First-principles data

r2SCAN predicts that V4ZnAlC2 [P-6m2, hexagonal] has a ΔE_f of -0.5 eV/atom.

PBEsol gives clinopyroxene NaScGe2O6 an atomic volume of 12 A^3/atom. As measured, it has a volume of 12.38 Å³/atom (293 K, diffraction).